DFT results

Q: What does BLYP give for B1 calcium monotelluride?
A: The formation energy per atom is -1.76 eV/atom.
As measured, it has a formation enthalpy of -272.1 kJ/mol.

Task: estimate the MS2 result for orthorhombic nickel monosilicide (space group Pnma, #62).
Answer: volume per atom 11.8 Å^3/atom
In the lab, NiSi (Pnma) shows a volume of 12.09 Å³/atom (diffraction).

Task: estimate the LAK result for inverse Heusler Fe2CoSi (space group F-43m).
Answer: cell length a 5.683 Å
Experimentally, it has a = 5.64 Å (polycrystal, 295 K, powder X-ray diffraction).

Task: estimate the HSEsol result for spinel-type zinc potassium cyanide.
Answer: calculated energy gap 7.81 eV

Q: What does r2SCAN0 give for BaY2CuO5 (space group Pnma)?
A: The formation energy per atom is -3.06 eV/atom.
In experiments on it, the formation enthalpy is -2656 kJ/mol (orthorhombic Pnma, 298 K, dissolution calorimetry).

Task: estimate the rVV10 result for orthorhombic platinum monogermanide.
Answer: volume per atom 17.6 Å^3/atom
As measured, it has a volume of 16.08 Å³/atom (diffraction).

Q: What does MS2 give for lithium trihydrogen selenite (space group Pc, #7)?
A: The calculated Eg^dir is 4.70 eV.
Experiment gives it an optical gap of 4.9 eV (single crystal, 298 K, approximate value, optical absorption edge).

Q: What does OFR2 give for antifluorite dimagnesium plumbide?
A: The formation energy per atom is -0.12 eV/atom.
When it is measured, the formation enthalpy is -52.72 kJ/mol, or -0.1821 eV/atom.

Task: estimate the LAK result for orthorhombic strontium zirconium oxide (space group Pnma, #62).
Answer: volume per atom 14.2 Å^3/atom
When SrZrO3 (Pnma) is measured, the volume is 13.79 Å³/atom (diffraction).

Task: estimate the AM05 result for Bi2MnTe4 (space group R-3m).
Answer: aggregate shear modulus 14.2 GPa, isotropic Young's modulus 34.3 GPa, polycrystalline Poisson's ratio ν 0.210, C11 58.8 GPa, C12 16.8 GPa and C13 10.6 GPa

Task: estimate the DFT (r2SCAN) result for rhombohedral antimony tritelluride (space group R-3m, #166) (geometry from r2SCAN plus rVV10 nonlocal correlation) (remark: on the structure from r²SCAN+rVV10, of the electrons alone, at long wavelengths).
Answer: refractive index n 6.18 and optical birefringence 1.62
Experiment gives it a refractive index of 9 (trigonal).

Q: What does optB86b-vdW give for cubic BAs (space group F-43m)?
A: The C33 is 269 GPa, the C44 is 146 GPa and the C66 is 146 GPa.
When it is measured, the C44 is 149 GPa (zinc blende, single crystal, 300 K, picosecond ultrasonics with literature bulk modulus).